compound; space group; case; theory; remark; calculated band-gap energy [eV]; measured
M'-type YTaO4; -; +2.4% shear strain between [100] and [010]; HSE06; -; 5.8; unstrained YTaO4 (P2/c): band gap = 5.1 eV (powder, absorption edge and luminescence excitation)
ScBiO3; Cc, monoclinic; -0.75% uniaxial strain along [001]; B3PW91; -; 4.1; -
Li2LaSi2; P4/mmm, tetragonal; -; HSE12s; -; 0.0; -
Rb3KIn4Sb4H4; R3m, rhombohedral; -; PBEsol; -; 0.8; -
ordered Si0.5Ge0.375Sn0.125; Amm2, orthorhombic; at 2 GPa; LDA; -; 0.0; -
calomel (HgCl); -; -; HLE17; -; 3.0; band gap = 3.5 eV
Ge2As2Te5; P-3m1, trigonal; +1% uniaxial strain along [0001]; GLLB-SC; -; 0.6; -
RbGdTe2; R-3m, rhombohedral; -; HSE06; -; 1.7; -
CdPb7Te8; R3m, rhombohedral; on the lattice of CdHg7Te8; AM05; doubtful: the gap is so narrow that the bands may be crossed or inverted; 0.0; -
Ru2Ni; C2/m, monoclinic; -; PBEsol; -; 0.0; -
wurtzite InN; P63mc; -; HSE06; -; 0.7; band gap = 0.7 eV (approximate)
La5ScAs6; C2/m; on the lattice of La5ScSb6; HSE06; -; 0.3; -
AgI3; R-3m, rhombohedral; -; HSE06; -; 1.1; -
K4AuH3; Fmmm, orthorhombic; -; HSE06; -; 2.8; -
SrCa2MoN4; Pmn21, orthorhombic; -; HSE06; -; 3.7; -
C7H3ClN2O2; P-1; +1.6% uniaxial strain along [010]; HSE06+D3; -; 3.8; -